Formula, Symmetry, Case, Functional, Calculated E_g [eV], experiment
triclinic Cu13Pd2, P-1, (001) plane strained biaxially by +1.5%, HSE06 hybrid DFT, 0.00, -
CaMgHg2Zn3S7, Cm, at 2 GPa, HSE06 hybrid DFT, 2.48, -
gold, -, uniaxial strain ε = +1.2% along [110], DFT-LDA, 0.00, "unstrained Au (Fm-3m): band gap 0 eV (a metal, no gap)"
rhombohedral Ga6InSb5As2, R3m, (0001) plane strained biaxially by +1.5%, GGA-PBEsol, 0.00, -
Ba6MgHg, I4/mmm, -, MS-B86bl, 0.00, -
L21 FeCo2Ge, -, -, HSEsol, 0.00, -
Ta4ReS10, Cm, -, HSE06 hybrid DFT, 0.00, -
tetragonal CuRuW, I4mm, (110) plane strained biaxially by -2%, rMS-RPBEl, 0.00, -
monoclinic TiSc3N4, P2/c, -, HSE06 hybrid DFT, 0.00, -
monoclinic Sn3V2S10, C2/m, -, PBEsol+DMFT, 0.00, -
orthorhombic Co2SrB2, Fddd, -, r2SCAN meta-GGA, 0.00, -
rhombohedral InCrF6, R-3, -, RS-DDH, 7.27, -
RuIn3, P42/mnm, "+1% uniaxial strain along [100], other dimensions held", HSE06 hybrid DFT, 0.57, -
cubic Pd3ScB, Pm-3m, lattice parameters set to LaPd3B values, HISS, 0.00, -
rhombohedral Cu3PdMg2, R-3m, -, GGA-PBEsol, 0.00, -
hexagonal CuBa2LiSb2, P-6m2, -, GW (G0W0@HSE06), 0.97, -